Calculated properties

- BeCd$_3$Se$_4$ in I$\bar{4}$2m: GGA-PBEsol volume per atom 24.7 A^3/atom
- delafossite AgAlO$_2$ in R$\bar{3}$m: LDA volume per atom 10.6 A^3/atom [observed: AgAlO2 (P63/mmc): volume = 11.09 Å³/atom (diffraction)]
- NaLiS in F-43m: PBEsol+D3(BJ) volume per atom 18.4 A^3/atom
- Co$_3$Pt in Pm$\bar{3}$m: HISS (remark: doubtful: the cell isn't fully relaxed) volume per atom 13.3 A^3/atom
- Zr$_2$SnS$_5$Se in P3m1, at 2 gigapascals: rVV10 volume per atom 22.6 A^3/atom
- Sn2GeSi in P-6m2: PBEsol+D3(BJ) volume per atom 26.9 A^3/atom
- Y3BiO7 in Cmcm: GGA-PBEsol volume per atom 13.7 A^3/atom
- Ti$_2$Pt$_2$S$_3$Se$_5$ in Pm: rVV10 volume per atom 21.5 A^3/atom
- LaRhGe$_3$ in I4mm: r²SCAN volume per atom 19.9 A^3/atom
- MoTe$_2$ in P$\bar{6}$m2: LDA volume per atom 27.2 A^3/atom [observed: MoTe2 (P63/mmc): volume = 24.96 Å³/atom (diffraction)]
- La4Rh4PbSi3 in I4mm: r²SCAN volume per atom 22.6 A^3/atom
- CaPtGa$_2$Sn in Fmm2: WC volume per atom 21.2 A^3/atom
- ZrVBi in I4/mmm: r²SCAN+D3(BJ)-ATM volume per atom 21.5 A^3/atom
- Ga$_2$AlP$_2$As in Cm: GGA-PBEsol volume per atom 21.0 A^3/atom
- Ca$_3$Al$_2$As$_4$ in C2/c, (010) biaxial strain, ε = +1.2%: HSE volume per atom 24.7 A^3/atom
- Ba2RuRhGe2 in P-4m2, +1% uniaxial strain along [100]: LDA volume per atom 24.1 A^3/atom
- Ru$_4$NiPdAl$_4$ in Amm2, -1.5% uniaxial strain parallel to [001]: HSE volume per atom 13.1 A^3/atom
- WPt in Pmma: optB88-vdW volume per atom 15.6 A^3/atom
- Ti$_3$C$_2$ in P$\bar{3}$m1: HSE volume per atom 11.9 A^3/atom
- PNO in Cc: PET-MAD-S 1.6 (machine-learned potential) volume per atom 12.6 A^3/atom
- Ag$_2$NiGeS$_4$ in I$\bar{4}$: GGA-PBEsol volume per atom 19.8 A^3/atom
- BaZn3Al4 in P4/mmm: HSEsol volume per atom 20.0 A^3/atom
- Ta$_2$N in P6$_3$/mmc: HSEsol volume per atom 13.1 A^3/atom
- trigonal GeSb$_4$Te$_7$, -0.75% uniaxial strain parallel to [11$\bar{2}$0]: r²SCAN+rVV10 volume per atom 31.6 A^3/atom
- GaPbIO$_6$ in P312: r²SCAN volume per atom 13.9 A^3/atom
- Mg$_4$ZnO$_5$ in R$\bar{3}$m, at 12 gigapascals: GGA-PBEsol volume per atom 8.8 A^3/atom
- Nb2GaC MAX phase in P63/mmc, +2.4% biaxial strain in the (10-10) plane: r²SCAN+D3(BJ)-ATM volume per atom 14.8 A^3/atom
- CuCNTe in P63mc: PET-OMat-S (machine-learned potential) volume per atom 23.8 A^3/atom
- Al$_5$As$_2$Sb$_3$ in R3m: PET-OMAD-S (machine-learned potential) volume per atom 26.6 A^3/atom
- ScBiSe in P4/nmm: HSE volume per atom 25.3 A^3/atom
- antiperovskite Mn$_3$HgN: r²SCAN (remark: not the ground state) volume per atom 13.4 A^3/atom
- SrCa$_5$P$_3$At$_3$ in Cm, at 1.5 gigapascals: GGA-PBEsol volume per atom 29.3 A^3/atom